Relaxed structures from a DFT study of Bi on S's site in Sb2S3 (Pnma)

They can include metastable forms and reference structures, such as a clean host or a free molecule. Learned potentials proposed many of the starting structures, and made any amorphous part.

A periodic cell (BiS35Sb24, charge -1), relaxed in r2SCAN+rVV10:
60
Lattice="0 0 -11.2231 0 -11.4668 0 -11.522 0 0" pbc="T T T"
Sb -3.85 -10.234 -11.151
Sb -0.026 -10.179 -11.163
Sb -7.712 -10.232 -11.114
Sb -5.75 -6.875 -10.413
Sb -9.646 -6.813 -10.34
Sb -1.86 -6.805 -10.339
S -5.785 -1.487 -10.255
S -9.617 -1.49 -10.234
S -1.954 -1.49 -10.233
S -9.624 -9.11 -9.378
S -1.903 -9.11 -9.4
S -5.746 -9.064 -9.256
Sb -0.022 -2.674 -9.031
Sb -7.691 -2.6 -9.011
Sb -3.868 -2.603 -9.008
S -0.002 -6.078 -8.702
S -7.71 -6.178 -8.611
S -3.788 -6.177 -8.605
S -7.677 -0.577 -7.477
S -3.863 -0.578 -7.477
S -0.007 -0.645 -7.484
Sb -7.667 -8.232 -7.179
Sb -3.835 -8.233 -7.184
Sb -11.501 -8.362 -6.99
S -9.596 -3.551 -6.714
S -1.922 -3.559 -6.719
S -5.76 -3.489 -6.676
S -5.743 -7.177 -5.871
S -1.896 -7.155 -5.834
S -9.58 -7.143 -5.844
Sb -1.93 -1.281 -5.75
Sb -9.605 -1.27 -5.738
Sb -5.769 -1.212 -5.728
Sb -11.513 -4.625 -4.95
Sb -7.667 -4.604 -4.917
Sb -3.845 -4.603 -4.905
Bi -0.013 -10.302 -4.634
S -7.663 -10.071 -4.521
S -3.918 -10.07 -4.518
S -7.679 -2.32 -3.953
S -3.846 -2.32 -3.95
S -0.003 -2.325 -4.003
Sb -5.789 -8.976 -3.263
Sb -2.109 -8.815 -3.275
Sb -9.458 -8.83 -3.239
S -9.593 -5.189 -3.16
S -1.909 -5.184 -3.156
S -5.752 -5.222 -3.139
S -5.774 -10.936 -1.664
S -1.976 -10.836 -1.67
Sb -9.572 -3.156 -1.67
Sb -1.909 -3.154 -1.666
S -9.541 -10.84 -1.646
Sb -5.739 -3.184 -1.649
S -3.921 -7.967 -0.856
S -11.518 -7.935 -0.932
S -7.607 -7.965 -0.824
S -11.498 -4.263 -0.422
S -7.667 -4.295 -0.397
S -3.807 -4.292 -0.393

A periodic cell (BiS35Sb24, charge +1), relaxed in r2SCAN+rVV10 with forces of up to 0.19 eV/Å left:
60
Lattice="0 0 -11.2231 0 -11.4668 0 -11.522 0 0" pbc="T T T"
Sb -3.886 -10.156 -11.198
Sb -1.864 -6.874 -10.498
Sb -9.521 -6.861 -10.437
Sb -5.703 -6.829 -10.446
S -9.615 -1.442 -10.183
S -5.801 -1.448 -10.202
S -1.962 -1.448 -10.193
S -5.609 -9.168 -9.476
S -1.895 -9.111 -9.417
S -9.568 -9.069 -9.278
Sb -3.874 -2.585 -8.968
Sb -0.024 -2.548 -8.963
Sb -7.698 -2.574 -8.943
S -3.813 -6.207 -8.683
S -7.581 -6.258 -8.635
S -11.516 -6.226 -8.649
Sb -11.407 -8.35 -7.439
S -7.692 -0.565 -7.39
S -3.882 -0.573 -7.423
S -0.022 -0.549 -7.39
Sb -3.889 -8.278 -7.303
Sb -7.649 -8.291 -7.135
S -1.933 -3.564 -6.686
S -9.606 -3.504 -6.644
S -5.76 -3.488 -6.615
S -1.935 -7.163 -5.996
S -9.591 -7.289 -5.91
S -5.726 -7.177 -5.855
Sb -9.587 -1.253 -5.663
Sb -1.992 -1.303 -5.74
Sb -5.789 -1.219 -5.647
Sb -11.496 -4.604 -4.876
Sb -7.657 -4.595 -4.871
Sb -3.849 -4.589 -4.852
S -7.778 -10.046 -4.515
S -4.01 -10.048 -4.549
Bi -0.398 -10.415 -4.112
S -7.694 -2.314 -3.903
S -3.845 -2.318 -3.876
S -0.014 -2.336 -3.902
Sb -2.364 -8.302 -3.804
Sb -5.881 -8.869 -3.418
Sb -9.577 -8.784 -3.2
S -9.595 -5.225 -3.108
S -5.767 -5.213 -3.095
S -1.887 -5.185 -3.098
S -1.545 -11.059 -1.832
S -9.503 -10.874 -1.691
S -5.781 -10.872 -1.711
Sb -9.584 -3.205 -1.59
Sb -5.749 -3.186 -1.587
Sb -1.891 -3.155 -1.582
S -11.446 -7.989 -0.901
S -3.812 -7.924 -0.946
S -7.657 -7.979 -0.838
S -11.495 -4.282 -0.305
S -7.663 -4.304 -0.315
S -3.831 -4.287 -0.324
Sb -11.455 -10.309 -0.015
Sb -7.616 -10.307 -0.012

A periodic cell (BiS35Sb24, charge +3), relaxed in r2SCAN+rVV10:
60
Lattice="0 0 -11.2231 0 -11.4668 0 -11.522 0 0" pbc="T T T"
Sb -7.577 -10.157 -11.178
Sb -11.505 -10.15 -11.097
Sb -9.571 -6.799 -10.468
Sb -1.945 -6.78 -10.323
Sb -5.856 -6.696 -10.349
S -9.604 -1.411 -10.259
S -1.946 -1.39 -10.277
S -5.768 -1.366 -10.207
S -5.692 -9.203 -9.618
S -9.626 -9.109 -9.491
S -1.936 -9.135 -9.486
Sb -0.011 -2.519 -9.06
Sb -7.697 -2.561 -9.039
Sb -3.829 -2.533 -9.034
S -7.664 -6.3 -8.654
S -0.012 -6.215 -8.653
S -3.863 -6.288 -8.604
S -7.693 -0.56 -7.407
S -3.806 -0.535 -7.394
S 0.001 -0.538 -7.449
Sb -11.514 -8.308 -7.318
Sb -7.654 -8.412 -6.972
Sb -3.815 -8.344 -7.004
S -9.616 -3.575 -6.698
S -1.87 -3.548 -6.658
S -5.746 -3.453 -6.634
S -9.6 -7.232 -5.952
S -1.841 -7.32 -5.875
S -5.772 -7.143 -5.885
Sb -9.523 -1.313 -5.813
Sb -1.963 -1.268 -5.791
Sb -5.75 -1.216 -5.595
Sb -11.516 -4.719 -4.9
Sb -7.635 -4.593 -4.915
Sb -3.853 -4.587 -4.935
S -7.771 -9.927 -4.589
S -3.917 -9.793 -4.45
S -7.696 -2.307 -3.946
S -3.82 -2.316 -3.94
Bi -11.388 -11.022 -3.775
S -11.496 -2.511 -3.835
Sb -5.899 -8.77 -3.325
Sb -9.623 -8.644 -3.237
S -9.544 -5.284 -3.134
S -1.955 -5.284 -3.132
S -5.742 -5.189 -3.139
Sb -2.18 -8.541 -2.962
S -1.804 -10.838 -1.962
S -9.591 -10.865 -1.867
S -5.836 -10.844 -1.774
Sb -9.606 -3.242 -1.678
Sb -5.738 -3.19 -1.614
Sb -1.898 -3.238 -1.642
S -3.84 -7.944 -1.105
S -11.517 -7.934 -0.974
S -7.662 -7.873 -0.907
S -11.503 -4.294 -0.341
S -7.613 -4.284 -0.307
S -3.841 -4.276 -0.311
Sb -3.979 -10.202 -0.038

A periodic cell (BiS35Sb24, atomic moments summing to 0.7 μB), relaxed in r2SCAN+rVV10:
60
Lattice="0 0 -11.2231 0 -11.4668 0 -11.522 0 0" pbc="T T T"
Sb -7.691 -10.245 -11.155
Sb -3.87 -10.247 -11.152
Sb -0.011 -10.206 -11.201
Sb -5.765 -6.852 -10.361
Sb -9.592 -6.85 -10.417
Sb -1.938 -6.849 -10.408
S -9.626 -1.464 -10.222
S -5.794 -1.465 -10.238
S -1.956 -1.471 -10.222
S -9.638 -9.104 -9.389
S -1.895 -9.108 -9.38
S -5.763 -9.103 -9.304
Sb -7.702 -2.577 -8.987
Sb -3.873 -2.584 -8.994
Sb -0.023 -2.614 -9.003
S -0.003 -6.146 -8.674
S -7.706 -6.2 -8.615
S -3.817 -6.199 -8.606
S -3.87 -0.568 -7.453
S -0.013 -0.616 -7.459
S -7.683 -0.561 -7.449
Sb -7.667 -8.256 -7.166
Sb -3.834 -8.261 -7.173
Sb -11.501 -8.203 -7.215
S -9.596 -3.545 -6.7
S -5.766 -3.485 -6.659
S -1.934 -3.547 -6.705
S -5.752 -7.182 -5.868
S -1.893 -7.188 -5.857
S -9.588 -7.144 -5.882
Sb -9.589 -1.283 -5.722
Sb -1.961 -1.285 -5.735
Sb -5.774 -1.213 -5.703
Sb -11.517 -4.61 -4.913
Sb -7.668 -4.594 -4.907
Sb -3.848 -4.601 -4.899
Bi -0.023 -10.275 -4.64
S -3.926 -10.056 -4.517
S -7.668 -10.034 -4.516
S -0.008 -2.318 -3.962
S -7.689 -2.317 -3.929
S -3.848 -2.322 -3.932
Sb -5.788 -8.921 -3.311
Sb -9.469 -8.776 -3.251
Sb -2.121 -8.806 -3.252
S -9.603 -5.199 -3.146
S -5.758 -5.219 -3.132
S -1.912 -5.201 -3.143
S -5.776 -10.893 -1.669
S -9.569 -10.828 -1.704
S -1.977 -10.84 -1.692
Sb -9.59 -3.181 -1.637
Sb -5.751 -3.194 -1.635
Sb -1.912 -3.183 -1.634
S -0.01 -7.942 -0.945
S -7.631 -7.954 -0.83
S -3.902 -7.958 -0.832
S -11.507 -4.294 -0.375
S -7.672 -4.295 -0.367
S -3.822 -4.298 -0.366

A periodic cell (BiS35Sb24, charge +2, atomic moments summing to 0.7 μB), relaxed in r2SCAN+rVV10 with forces of up to 0.20 eV/Å left:
60
Lattice="0 0 -11.2231 0 -11.4668 0 -11.522 0 0" pbc="T T T"
Sb -11.501 -10.34 -11.165
Sb -3.896 -10.222 -11.205
Sb -1.882 -6.913 -10.563
Sb -9.571 -6.875 -10.469
Sb -5.683 -6.83 -10.45
S -1.93 -1.457 -10.18
S -9.595 -1.429 -10.174
S -5.777 -1.409 -10.172
S -5.684 -9.186 -9.549
S -9.575 -9.109 -9.36
S -1.924 -9.137 -9.449
Sb -11.516 -2.551 -8.939
Sb -3.849 -2.568 -8.948
Sb -7.678 -2.542 -8.918
S -7.61 -6.271 -8.698
S -11.52 -6.242 -8.717
S -3.852 -6.227 -8.737
Sb -11.399 -8.347 -7.452
S -7.67 -0.531 -7.365
S -3.827 -0.549 -7.391
S -0.004 -0.531 -7.381
Sb -3.925 -8.289 -7.3
Sb -7.672 -8.275 -7.14
S -1.898 -3.525 -6.668
S -9.577 -3.466 -6.617
S -5.736 -3.455 -6.601
S -1.954 -7.169 -6.065
S -9.623 -7.273 -5.942
S -5.743 -7.157 -5.895
Sb -1.939 -1.267 -5.735
Sb -9.554 -1.214 -5.635
Sb -5.76 -1.191 -5.619
Sb -11.455 -4.598 -4.854
Sb -7.626 -4.567 -4.876
Sb -3.83 -4.56 -4.84
S -4 -10.02 -4.575
S -7.78 -9.973 -4.486
Bi -0.543 -10.398 -3.988
S -11.516 -2.331 -3.878
S -7.669 -2.291 -3.891
S -3.794 -2.28 -3.882
Sb -2.443 -8.198 -3.813
Sb -5.848 -8.873 -3.373
S -9.561 -5.235 -3.102
S -5.74 -5.196 -3.093
S -1.865 -5.177 -3.094
Sb -9.518 -8.833 -3.033
S -1.651 -11.127 -1.769
S -9.57 -10.965 -1.702
S -5.777 -10.904 -1.747
Sb -9.561 -3.218 -1.577
Sb -5.732 -3.184 -1.574
Sb -1.875 -3.152 -1.56
S -7.743 -8.056 -1.015
S -3.804 -7.993 -0.988
S -11.49 -8.048 -0.929
S -11.475 -4.286 -0.291
S -7.636 -4.296 -0.3
S -3.827 -4.282 -0.297
Sb -7.624 -10.355 -0.034

A periodic cell (BiS35Sb24, charge +5), relaxed in r2SCAN+rVV10 with forces of up to 0.12 eV/Å left:
60
Lattice="0 0 -11.2231 0 -11.4668 0 -11.522 0 0" pbc="T T T"
Sb -9.477 -6.701 -10.264
S -9.619 -1.323 -10.27
Sb -5.759 -6.671 -10.206
Sb -1.903 -6.735 -10.161
S -1.932 -1.494 -10.212
S -5.749 -1.342 -10.229
S -9.582 -9.101 -9.654
S -5.784 -9.12 -9.728
S -1.877 -9.072 -9.389
Sb -7.693 -2.439 -9.067
Sb -11.44 -2.53 -8.958
Sb -3.896 -2.603 -8.949
S -11.43 -6.207 -8.556
S -7.643 -6.261 -8.542
S -3.89 -6.236 -8.526
Sb -11.442 -8.461 -7.467
S -3.796 -0.62 -7.386
S -0.01 -0.549 -7.359
S -7.685 -0.58 -7.342
Sb -3.854 -8.502 -7.193
Sb -7.657 -8.467 -6.924
S -1.881 -3.633 -6.823
S -5.755 -3.573 -6.647
S -9.569 -3.518 -6.621
S -1.856 -7.609 -5.977
S -9.61 -7.335 -5.931
S -5.712 -7.246 -5.889
Sb -1.899 -1.461 -5.752
Sb -5.709 -1.278 -5.631
Sb -9.562 -1.246 -5.618
Sb -3.949 -4.643 -5.069
Sb -11.358 -4.668 -5.044
S -4.069 -10.19 -4.804
Sb -7.649 -4.665 -4.835
S -7.611 -9.908 -4.457
Bi -1.586 -10.186 -4.259
S -3.739 -2.407 -4.019
S -0.073 -2.447 -3.985
S -7.678 -2.377 -3.868
Sb -5.643 -8.8 -3.352
S -5.701 -5.226 -3.152
S -9.603 -5.274 -3.135
Sb -9.376 -8.708 -3.042
S -1.867 -5.241 -3.039
Sb -1.887 -7.596 -2.569
S -9.716 -10.899 -1.908
S -1.904 -11.072 -1.821
S -5.66 -10.881 -1.82
Sb -9.587 -3.209 -1.667
Sb -5.709 -3.18 -1.657
S -7.718 -7.983 -1.266
Sb -1.881 -3.061 -1.224
S -3.759 -7.851 -0.97
S -0.009 -7.849 -0.98
S -7.638 -4.229 -0.392
S -3.826 -4.304 -0.268
S -11.458 -4.284 -0.221
Sb -11.481 -10.279 -0.121
Sb -3.841 -10.271 -0.128
Sb -7.597 -10.242 -0.109

A periodic cell (BiS35Sb24, charge +4, atomic moments summing to 0.6 μB), relaxed in r2SCAN+rVV10:
60
Lattice="0 0 -11.2231 0 -11.4668 0 -11.522 0 0" pbc="T T T"
Sb -0.009 -10.169 -10.997
Sb -9.612 -6.796 -10.431
Sb -1.926 -6.796 -10.412
Sb -5.779 -6.665 -10.279
S -9.599 -1.419 -10.277
S -1.948 -1.415 -10.282
S -5.777 -1.352 -10.21
S -5.77 -9.2 -9.687
S -9.583 -9.126 -9.505
S -1.957 -9.122 -9.487
Sb -3.838 -2.542 -9.052
Sb -0.006 -2.529 -9.058
Sb -7.695 -2.551 -9.044
S -0.006 -6.206 -8.696
S -7.652 -6.289 -8.648
S -3.895 -6.279 -8.647
S -0.004 -0.513 -7.501
S -7.689 -0.519 -7.416
S -3.821 -0.517 -7.42
Sb -11.518 -8.279 -7.305
Sb -3.83 -8.361 -6.972
Sb -7.676 -8.369 -6.949
S -9.636 -3.524 -6.679
S -1.855 -3.528 -6.666
S -5.747 -3.432 -6.625
S -9.641 -7.207 -5.949
S -1.868 -7.231 -5.937
S -5.749 -7.125 -5.874
Sb -9.506 -1.242 -5.863
Sb -1.998 -1.234 -5.87
Sb -5.759 -1.215 -5.548
Sb -11.503 -4.693 -4.882
Sb -7.627 -4.562 -4.924
Sb -3.85 -4.564 -4.921
S -7.742 -9.831 -4.513
S -3.841 -9.827 -4.511
S -7.706 -2.277 -3.948
S -3.807 -2.282 -3.943
Bi 0 -11.182 -3.738
S -11.501 -2.483 -3.713
Sb -5.791 -8.749 -3.33
S -9.534 -5.288 -3.13
S -1.952 -5.284 -3.13
S -5.749 -5.171 -3.147
Sb -9.487 -8.628 -2.993
Sb -2.102 -8.636 -3.004
S -9.667 -10.916 -1.882
S -1.866 -10.913 -1.898
S -5.782 -10.865 -1.819
Sb -9.579 -3.257 -1.622
Sb -5.744 -3.183 -1.606
Sb -1.901 -3.247 -1.626
S -7.772 -7.98 -1.144
S -3.776 -7.983 -1.143
S -0.01 -7.961 -0.926
S -11.498 -4.312 -0.329
S -7.597 -4.296 -0.282
S -3.871 -4.286 -0.293
Sb -7.573 -10.237 -0.036
Sb -3.983 -10.234 -0.037

A periodic cell (BiS35Sb24, charge +7), relaxed in r2SCAN+rVV10 with forces of up to 0.20 eV/Å left:
60
Lattice="0 0 -11.2231 0 -11.4668 0 -11.522 0 0" pbc="T T T"
Sb -9.449 -6.694 -10.251
Sb -5.761 -6.68 -10.209
S -1.95 -1.501 -10.207
S -9.641 -1.258 -10.162
Sb -1.89 -6.741 -10.145
S -5.734 -1.305 -10.147
S -5.773 -9.102 -9.732
S -9.549 -9.076 -9.639
S -1.866 -9.07 -9.381
Sb -11.441 -2.61 -9.06
Sb -3.923 -2.705 -9.049
Sb -7.7 -2.414 -8.989
S -11.412 -6.22 -8.562
S -7.622 -6.207 -8.538
S -3.896 -6.249 -8.533
Sb -11.401 -8.477 -7.49
S -3.689 -0.726 -7.325
S -7.696 -0.55 -7.291
Sb -3.863 -8.515 -7.225
S -0.22 -0.588 -7.214
S -1.889 -3.978 -6.996
Sb -7.645 -8.409 -6.941
S -5.785 -3.582 -6.61
S -9.572 -3.505 -6.587
S -1.851 -7.614 -5.996
Sb -1.923 -1.878 -5.96
S -9.612 -7.303 -5.929
S -5.676 -7.231 -5.875
Sb -5.722 -1.268 -5.616
Sb -9.578 -1.237 -5.548
Sb -4.021 -4.727 -5.061
Sb -11.335 -4.75 -5.046
S -4.059 -10.219 -4.799
Sb -7.68 -4.635 -4.847
S -7.597 -9.91 -4.479
Bi -1.61 -9.949 -4.264
S -3.615 -2.383 -4.11
S -0.216 -2.416 -4.095
S -7.698 -2.337 -3.852
Sb -5.641 -8.813 -3.356
Sb -9.357 -8.747 -3.057
S -9.65 -5.199 -3.102
S -5.699 -5.136 -3.121
S -1.854 -5.255 -3.028
Sb -1.83 -7.575 -2.497
S -9.698 -10.916 -1.902
S -1.876 -11.014 -1.823
S -5.65 -10.885 -1.818
Sb -9.59 -3.128 -1.658
Sb -5.727 -3.089 -1.634
S -7.714 -7.974 -1.287
Sb -1.892 -3.004 -1.203
S -3.737 -7.858 -1.009
S -11.488 -7.837 -0.959
S -7.655 -4.125 -0.402
S -3.845 -4.264 -0.263
Sb -3.8 -10.28 -0.157
S -11.46 -4.227 -0.167
Sb -11.468 -10.281 -0.133
Sb -7.572 -10.215 -0.114

A periodic cell (BiS35Sb24, charge -1), relaxed in r2SCAN+rVV10 with forces of up to 0.12 eV/Å left:
60
Lattice="0 0 -11.2231 0 -11.4668 0 -11.522 0 0" pbc="T T T"
Sb -9.514 -6.855 -10.434
Sb -1.948 -6.829 -10.449
Sb -5.731 -6.871 -10.31
S -5.794 -1.478 -10.181
S -9.611 -1.446 -10.177
S -1.976 -1.442 -10.182
S -1.896 -9.088 -9.453
S -5.749 -9.173 -9.417
S -9.598 -9.11 -9.442
Sb -0.029 -2.541 -8.954
Sb -7.711 -2.588 -8.926
Sb -3.867 -2.588 -8.939
S -11.505 -6.178 -8.674
S -7.585 -6.206 -8.544
S -3.924 -6.212 -8.535
S -7.698 -0.566 -7.408
S -3.859 -0.568 -7.412
S -0.023 -0.537 -7.401
Sb -11.512 -8.231 -7.256
Sb -7.669 -8.285 -7.155
Sb -3.822 -8.29 -7.13
S -9.61 -3.465 -6.642
S -5.774 -3.475 -6.628
S -1.932 -3.469 -6.632
S -9.583 -7.224 -5.872
S -1.879 -7.212 -5.856
S -5.736 -7.256 -5.786
Sb -9.62 -1.199 -5.658
Sb -1.943 -1.197 -5.667
Sb -5.782 -1.155 -5.646
Sb -7.666 -4.564 -4.903
Sb -3.879 -4.557 -4.915
Sb -0.007 -4.575 -4.862
S -3.967 -10.182 -4.652
S -7.601 -10.197 -4.649
S -11.519 -10.104 -4.562
S -7.697 -2.301 -3.903
S -3.856 -2.303 -3.896
S -0.008 -2.301 -3.893
Sb -5.772 -9.021 -3.418
Sb -9.585 -9.03 -3.342
Sb -1.917 -9.021 -3.325
S -9.594 -5.189 -3.118
S -5.768 -5.205 -3.131
S -1.929 -5.176 -3.125
S -9.552 -11.002 -1.762
S -1.957 -11.011 -1.762
S -5.751 -10.965 -1.705
Sb -9.576 -3.166 -1.597
Sb -5.755 -3.187 -1.619
Sb -1.936 -3.148 -1.611
Bi -11.501 -7.509 -1.397
S -7.668 -7.976 -0.941
S -3.841 -7.964 -0.943
S -3.831 -4.295 -0.352
S -7.666 -4.302 -0.342
S -11.518 -4.213 -0.316
Sb 0.001 -10.213 -0.108
Sb -7.664 -10.25 -0.003
Sb -3.842 -10.24 -0.001

A periodic cell (BiS35Sb24, charge +1), relaxed in r2SCAN+rVV10 with forces of up to 0.19 eV/Å left:
60
Lattice="0 0 -11.2231 0 -11.4668 0 -11.522 0 0" pbc="T T T"
Sb -5.74 -6.944 -10.543
Sb -9.544 -6.853 -10.271
Sb -1.933 -6.841 -10.25
S -9.602 -1.402 -10.157
S -5.791 -1.428 -10.184
S -1.967 -1.414 -10.15
S -5.755 -9.192 -9.521
S -9.634 -9.142 -9.438
S -1.883 -9.129 -9.43
Sb -7.705 -2.575 -8.981
Sb -3.857 -2.568 -8.964
Sb -0.019 -2.53 -8.924
S -7.626 -6.226 -8.659
S -11.518 -6.204 -8.584
S -3.869 -6.236 -8.641
S -3.875 -0.589 -7.353
S -0.007 -0.555 -7.354
S -7.666 -0.607 -7.349
Sb -11.505 -8.346 -7.217
Sb -7.65 -8.31 -7.164
Sb -3.846 -8.332 -7.146
S -9.605 -3.519 -6.588
S -1.925 -3.506 -6.606
S -5.761 -3.539 -6.532
S -1.9 -7.285 -5.858
S -9.568 -7.249 -5.897
S -5.737 -7.162 -5.905
Sb -9.607 -1.246 -5.622
Sb -5.78 -1.178 -5.605
Sb -1.935 -1.237 -5.637
Sb -11.519 -4.577 -4.872
Sb -7.629 -4.571 -4.87
Sb -3.919 -4.568 -4.885
S -7.581 -10.105 -4.654
S -3.975 -10.086 -4.66
S -0.005 -10.147 -4.648
S -0.007 -2.335 -3.857
S -7.701 -2.329 -3.839
S -3.82 -2.342 -3.831
Sb -9.628 -9.044 -3.453
Sb -1.9 -9.042 -3.442
Sb -5.769 -8.937 -3.353
S -5.76 -5.221 -3.086
S -1.885 -5.25 -2.999
S -9.604 -5.21 -3.03
S -9.605 -10.969 -1.815
S -1.94 -11.004 -1.828
S -5.772 -10.929 -1.754
Bi -11.514 -7.101 -1.738
Sb -5.741 -3.185 -1.581
Sb -9.576 -3.13 -1.558
Sb -1.914 -3.154 -1.547
S -7.726 -7.964 -0.969
S -3.801 -7.988 -0.996
S -7.665 -4.273 -0.296
S -3.824 -4.282 -0.281
Sb -0.046 -10.116 -0.245
S -11.496 -4.177 -0.228
Sb -7.711 -10.251 -0.026
Sb -3.863 -10.266 -0.046

A periodic cell (BiS35Sb24, charge +1, atomic moments summing to 1.4 μB), relaxed in r2SCAN+rVV10 with forces of up to 0.22 eV/Å left:
60
Lattice="0 0 -11.2231 0 -11.4668 0 -11.522 0 0" pbc="T T T"
Sb -7.695 -10.268 -11.217
Sb -5.753 -6.942 -10.53
Sb -9.524 -6.882 -10.244
Sb -1.981 -6.867 -10.223
S -9.61 -1.412 -10.188
S -5.782 -1.432 -10.208
S -1.951 -1.415 -10.185
S -5.757 -9.188 -9.496
S -9.614 -9.169 -9.406
S -1.909 -9.155 -9.399
Sb -3.848 -2.553 -8.977
Sb -7.705 -2.548 -8.971
Sb -0.014 -2.512 -8.934
S -7.631 -6.225 -8.627
S -3.883 -6.235 -8.604
S 0 -6.21 -8.56
S -7.675 -0.559 -7.389
S -3.863 -0.566 -7.39
S -0.008 -0.534 -7.376
Sb -11.512 -8.34 -7.194
Sb -7.658 -8.317 -7.149
Sb -3.846 -8.339 -7.14
S -9.593 -3.477 -6.637
S -5.762 -3.486 -6.595
S -1.925 -3.476 -6.638
S -9.577 -7.26 -5.873
S -1.914 -7.287 -5.851
S -5.749 -7.175 -5.899
Sb -5.772 -1.185 -5.654
Sb -1.934 -1.217 -5.651
Sb -9.608 -1.219 -5.647
Sb -7.644 -4.558 -4.888
Sb -3.883 -4.557 -4.903
Sb 0.001 -4.562 -4.914
S -7.622 -10.081 -4.601
S -3.944 -10.078 -4.604
S -0.002 -10.146 -4.618
S -7.685 -2.309 -3.868
S -3.84 -2.313 -3.87
S -0.002 -2.313 -3.902
Sb -9.613 -9.033 -3.403
Sb -1.912 -9.04 -3.398
Sb -5.77 -8.924 -3.309
S -9.592 -5.199 -3.118
S -5.754 -5.22 -3.115
S -1.917 -5.196 -3.121
S -9.596 -10.974 -1.795
S -1.931 -10.994 -1.801
S -5.768 -10.921 -1.736
Sb -9.57 -3.177 -1.6
Sb -5.747 -3.205 -1.6
Sb -1.919 -3.176 -1.601
Bi -0.004 -7.232 -1.487
S -3.808 -7.985 -0.961
S -7.714 -7.969 -0.938
S -7.669 -4.3 -0.319
S -3.81 -4.302 -0.318
S -11.498 -4.246 -0.291
Sb -0.016 -10.17 -0.197
Sb -3.853 -10.274 -0.008

A periodic cell (BiS35Sb24, charge +3), relaxed in r2SCAN+rVV10 with forces of up to 0.17 eV/Å left:
60
Lattice="0 0 -11.2231 0 -11.4668 0 -11.522 0 0" pbc="T T T"
Sb -7.727 -10.316 -11.193
Sb -3.886 -10.322 -11.205
Sb -5.786 -7.009 -10.625
Sb -1.953 -6.998 -10.153
S -9.59 -1.443 -10.187
S -5.771 -1.426 -10.244
S -1.944 -1.435 -10.185
Sb -9.615 -7.028 -10.135
S -5.782 -9.21 -9.515
S -9.625 -9.301 -9.341
S -1.944 -9.259 -9.335
Sb -7.675 -2.617 -9.069
Sb -3.848 -2.613 -9.067
Sb -0.007 -2.495 -8.855
S -7.748 -6.25 -8.698
S -3.81 -6.259 -8.677
S -0.018 -6.275 -8.511
S -7.631 -0.622 -7.393
S -3.868 -0.62 -7.397
S -11.511 -0.517 -7.351
Sb -0.003 -8.416 -7.076
Sb -7.682 -8.317 -7.11
Sb -3.853 -8.342 -7.128
S -9.584 -3.481 -6.642
S -1.907 -3.474 -6.647
S -5.726 -3.542 -6.522
S -5.772 -7.09 -5.965
S -9.6 -7.255 -5.834
S -1.93 -7.305 -5.827
Sb -5.749 -1.145 -5.723
Sb -9.583 -1.206 -5.627
Sb -1.917 -1.208 -5.618
Sb -11.498 -4.489 -5.094
Sb -7.547 -4.577 -4.906
Sb -3.923 -4.572 -4.916
S -0.025 -10.165 -4.609
S -7.668 -10.021 -4.563
S -3.922 -10.015 -4.571
S -11.511 -2.309 -3.933
S -7.704 -2.356 -3.828
S -3.759 -2.362 -3.818
Sb -9.653 -9.05 -3.359
Sb -1.915 -9.056 -3.326
Sb -5.777 -8.907 -3.217
S -9.589 -5.183 -3.072
S -5.732 -5.216 -3.113
S -1.861 -5.242 -3.029
S -9.642 -10.986 -1.776
S -1.933 -11.025 -1.785
S -5.788 -10.94 -1.741
Bi -11.468 -6.501 -1.642
Sb -9.494 -3.068 -1.623
Sb -5.722 -3.139 -1.622
Sb -1.941 -3.105 -1.605
S -7.748 -8.025 -0.955
S -3.823 -8.043 -0.979
S -3.806 -4.254 -0.327
S -7.641 -4.242 -0.344
Sb -0.053 -10.131 -0.229
S -11.454 -4.219 -0.239

A periodic cell (BiS35Sb24, atomic moments summing to 0.7 μB), relaxed in r2SCAN+rVV10 with forces of up to 0.18 eV/Å left:
60
Lattice="0 0 -11.2231 0 -11.4668 0 -11.522 0 0" pbc="T T T"
Sb -5.729 -6.915 -10.446
Sb -9.517 -6.849 -10.298
Sb -1.933 -6.821 -10.298
S -5.796 -1.453 -10.189
S -9.618 -1.422 -10.182
S -1.97 -1.425 -10.18
S -5.746 -9.186 -9.472
S -9.617 -9.132 -9.42
S -1.879 -9.107 -9.424
Sb -7.716 -2.57 -8.954
Sb -3.863 -2.566 -8.951
Sb -0.027 -2.531 -8.958
S -11.504 -6.183 -8.596
S -7.595 -6.224 -8.599
S -3.901 -6.228 -8.587
S -7.696 -0.57 -7.395
S -3.865 -0.564 -7.396
S -0.021 -0.543 -7.391
Sb -11.503 -8.3 -7.223
Sb -7.649 -8.312 -7.145
Sb -3.832 -8.317 -7.136
S -9.608 -3.481 -6.631
S -5.776 -3.492 -6.61
S -1.935 -3.481 -6.632
S -1.893 -7.251 -5.856
S -9.565 -7.243 -5.882
S -5.733 -7.207 -5.847
Sb -9.622 -1.217 -5.656
Sb -1.944 -1.216 -5.666
Sb -5.789 -1.178 -5.644
Sb -7.663 -4.56 -4.892
Sb -3.885 -4.555 -4.898
Sb -0.009 -4.575 -4.867
S -7.587 -10.141 -4.64
S -3.956 -10.13 -4.635
S -0.003 -10.133 -4.614
S -7.698 -2.302 -3.883
S -3.854 -2.307 -3.876
S -0.011 -2.312 -3.884
Sb -9.618 -9.036 -3.393
Sb -5.767 -8.967 -3.376
Sb -1.905 -9.034 -3.393
S -9.6 -5.194 -3.104
S -5.767 -5.21 -3.116
S -1.925 -5.189 -3.102
S -9.57 -10.992 -1.792
S -1.943 -11.003 -1.796
S -5.756 -10.93 -1.72
Sb -9.58 -3.162 -1.593
Sb -5.756 -3.198 -1.596
Sb -1.932 -3.155 -1.596
Bi -11.512 -7.39 -1.467
S -7.699 -7.968 -0.937
S -3.804 -7.971 -0.949
S -7.676 -4.301 -0.323
S -3.827 -4.296 -0.324
S -11.514 -4.208 -0.294
Sb -0.006 -10.197 -0.174
Sb -7.68 -10.252 -0.006
Sb -3.84 -10.253 -0.012
